{"formula": "Pb₃HgSTe₃", "sg": "R3m, no. 160", "xc": "DFT (r2SCAN)", "remark": "doubtful: the gap is so narrow that the bands may be inverted", "directionally averaged hole effective mass (harmonic mean) [m_e]": 0.757}
{"formula": "zincblende magnesium telluride", "xc": "DFT (PBEsol)", "total (electronic + ionic) dielectric constant": 8, "experimental value": "MgTe (β, wurtzite, P63mc): static permittivity = 6.1"}
{"formula": "HfSc₃Zn₈", "sg": "P3m1, no. 156", "xc": "MACE-MPA-0 (machine-learned potential)", "average volume per atom [Å^3/atom]": 17}
{"formula": "AlGaS₂Se", "sg": "Cmc2₁, no. 36", "xc": "rev-vdW-DF2", "directionally averaged hole effective mass (harmonic mean) [m_e]": 0.725}
{"formula": "α-NbPd₃", "case": "-2.4% (001) biaxial strain", "xc": "PET-MAD-S 1.6 (machine-learned potential)", "average volume per atom [Å^3/atom]": 15, "experimental value": "unstrained NbPd3 (I4/mmm): volume = 14.90 Å³/atom (diffraction)"}
{"formula": "CoAg", "sg": "R-3m, no. 166", "case": "under 4 GPa", "xc": "DFT (PBEsol)", "remark": "doubtful", "MCA energy (positive for easy-axis anisotropy) [meV atom⁻¹]": -0.096, "volumetric magnetocrystalline anisotropy Kmc (positive for easy axis, negative for easy plane) [MJ/m³]": -1.150}
{"formula": "Pb₃Sn₃S₄Se₂", "sg": "P3m1, no. 156", "xc": "DFT (r2SCAN)", "E_f [eV per atom]": -0.5}
{"formula": "Ti3Ru2Mg3", "sg": "P-62m", "xc": "MACE-MPA-0 (machine-learned potential)", "E_f [eV per atom]": -0.2}
{"formula": "Cr₂MoZn₁₂", "sg": "I4/m, no. 87", "case": "at the lattice parameters of Cr₂MoAu₁₂", "xc": "MVS", "net magnetic moment μ [μB per atom]": 0.6}
{"formula": "KrF₂ (krypton difluoride)", "sg": "Fm-3m, no. 225", "xc": "TASK", "DOS within ~0.2 eV of EF [states/eV per atom]": 3.015, "Fermi velocity averaged over the Fermi surface [10⁵ m/s]": 0.915}
{"formula": "CH₇N₇O₄", "sg": "Pc, no. 7", "case": "-1% (001) biaxial strain", "xc": "r2SCAN+D3(BJ)", "remark": "doubtful", "effective mass of electrons [m_e]": 6.27}
{"formula": "fluorite TiO2", "sg": "Fm-3m", "xc": "DFT (r2SCAN)", "shear modulus (VRH average) [GPa]": 96.26, "E_Hill [GPa]": 258.6, "single-crystal elastic constant C11 [GPa]": 656.4, "single-crystal elastic constant C12 [GPa]": 84.65, "single-crystal elastic constant C44 [GPa]": 36.60, "experimental value": "TiO2 (P42/mnm): Young's modulus = 273 GPa (density 4200 kg/m3, read from graph); TiO2 (phase not stated): shear modulus = 113 GPa (polycrystal, 298 K)"}
{"formula": "C17H15NO4", "sg": "P1", "case": "at 3 GPa", "xc": "HSE06+D3", "a-axis lattice constant [angstrom]": 5.844, "lattice constant b [angstrom]": 7.301, "c lattice constant [angstrom]": 7.514, "calculated density [g/cm^3]": 1.632, "mean nearest-neighbour distance [angstrom]": 1.119, "minimum first-shell coordination distance d_min of O [angstrom]": 0.973, "experimental value": "C17H15NO4 (P1): a = 6.472, b = 7.728, c = 7.996 Å (single crystal, 293.15 K, single-crystal X-ray diffraction, on the paper's own axes)"}
{"formula": "Al₂STe₂", "sg": "Imm2, no. 44", "xc": "DFT (r2SCAN)", "remark": "doubtful", "effective mass of electrons [m_e]": 0.37}
{"formula": "CrCo₂Ge", "sg": "P4/mmm, no. 123", "case": "-0.8% (110) biaxial strain", "xc": "PBEsol+DMFT", "theoretical energy gap [eV]": 0.0}
{"formula": "TlSe-type indium monotelluride", "case": "+2.4% [001] uniaxial strain, lateral dimensions fixed", "xc": "BEEF-vdW", "median energy of optical transitions [eV]": 2.762, "total energy per atom referenced to zero strain [meV atom⁻¹]": 2.904, "tension-positive uniaxial stress [GPa]": 1.093}
{"formula": "LuSbO₃", "sg": "R3m, no. 160", "xc": "DFT (r2SCAN)", "total (electronic + ionic) dielectric constant": 8}
{"formula": "MoO₂ (molybdenum dioxide)", "sg": "Pa-3, no. 205", "xc": "DFT (r2SCAN)", "DOS within ~0.4 eV of EF [states/eV per atom]": 0.232, "spin polarization ratio near the Fermi energy [%]": 96.88, "maximum spin magnetic moment on a single atom [Bohr magnetons]": 1.893}
{"formula": "NaCdBr₃", "sg": "R-3, no. 148", "xc": "DFT (LDA)", "E_f [eV per atom]": -1.4}
{"formula": "Sc₄AsTe₄", "sg": "C2/m, no. 12", "xc": "PET-OMAD-S (machine-learned potential)", "remark": "without LO-TO splitting", "highest optical phonon frequency at Γ [1/cm]": 251}
{"formula": "ZrCo5NiGe6", "sg": "Cmm2", "case": "-2% biaxial strain in the (010) plane", "xc": "DFT (r2SCAN)", "a-axis lattice constant [angstrom]": 4.985, "lattice constant b [angstrom]": 8.788, "c lattice constant [angstrom]": 7.579, "calculated density [g/cm^3]": 8.806, "mean nearest-neighbour distance [angstrom]": 2.401, "minimum first-shell coordination distance d_min of Ge [angstrom]": 2.371}
{"formula": "La3CoGa5", "sg": "P-62m", "xc": "DFT (r2SCAN)", "DOS within ~0.2 eV of EF [states/eV per atom]": 0.602}
{"formula": "BaCrS₂", "sg": "P4/nmm, no. 129", "xc": "DFT (LDA)", "net magnetic moment μ [μB per atom]": 0.9}
{"formula": "SnSb₃", "sg": "Pmm2, no. 25", "xc": "DFT (PBEsol)", "remark": "doubtful: it relaxed to a cell whose proportions differ from the given one's by over 8%", "average volume per atom [Å^3/atom]": 29}